First-principles data

FeOCl-type titanium nitride bromide by r2SCAN+rVV10 => mean electron mass 0.42 electron masses
tetragonal BaCdBiP (barium cadmium bismuth phosphide) (I4/mmm) by r2SCAN+rVV10 => density 6.97 g/cm³, cohesive energy 3.15 eV/atom, states at Fermi level 0.071 per eV per atom
LaPdSi3 (I4mm) by r2SCAN => logarithmic mean energy of the phonons that couple in r2SCAN 19.2 meV, London penetration depth without defects in r2SCAN 49 nm, coherence length without defects in r2SCAN 1831 nm, product of λ and the phonons' mean square energy in r2SCAN 253 meV²
YGa2 (P6/mmm) by PBEsol => energy of formation -0.7 eV per atom [experimental value: formation enthalpy = -204 kJ/mol (give or take 0.024, by direct synthesis calorimetry)]
monoclinic ScAl3O6 (scandium aluminum oxide) (Cm) by r2SCAN => energy of formation -3.4 eV per atom
cubic TlNdS2 (thallium neodymium sulfide) (Fd-3m) by the Hubbard-I limit (on PBEsol, with multiplets scaled to measurement) => f ion's valence in the Hubbard-I limit 3, energy to bring an electron from the filled bands into the f shell, in the Hubbard-I limit 3.2 eV
MgAgAs-type LuPtSb by r2SCAN => ratio of the best direction's lattice thermal conductivity to the worst's at 300 K by the Boltzmann equation in r2SCAN 1.00, lattice thermal conductivity in its worst direction at 300 K by the Boltzmann equation in r2SCAN 7.93 W/(m K), mean width of the phonons, as a share of their frequency, at 300 K by the Boltzmann equation in r2SCAN 0.7 %, lattice thermal conductivity in its best direction at 300 K by the Boltzmann equation in r2SCAN 7.93 W/(m K), free path beyond which half of the heat is carried at 300 K by the Boltzmann equation in r2SCAN 36.2 nm, mean lattice thermal conductivity with one isotope of each element at 300 K by the Boltzmann equation in r2SCAN 7.97 W/(m K)
Co2VSi (Fm-3m) by phonons alone in PBEsol, with the spins held in order, at 300 K => phonon-limited resistivity at 300 K 64.56 μΩ cm, phonon-limited mean free path of electrons at 300 K 1.9 nm
rhombohedral RbSnI3 (rubidium tin iodide) (R3c) by r2SCAN+rVV10 with independent particles and HSE06's gap, where absorption reaches 1 per μm => photon energy at which absorption reaches 1 per μm 1.22 eV
full-Heusler Ru2SiTi by r2SCAN => density 8.72 g/cm³, energy above competing phases -141 meV/atom, cohesive energy 6.45 eV/atom
monoclinic ordered BiI0.5Br0.5 (C2/m) by r2SCAN+D3 => net moment 0.0 μB per atom
trigonal Cs4F3PbSb (P3m1) by HSE06 with spin-orbit coupling => share of the conduction edge's spins on one axis in HSE06 50 %, spin splitting at the conduction edge in HSE06 14 meV, band gap with spin-orbit coupling in HSE06 0.61 eV, spin splitting at the valence edge in HSE06 0.000 meV, Rashba coefficient of the conduction edge in HSE06 0.93 eV Å, linear coefficient of the valence edge's spin splitting in HSE06 0.00 eV Å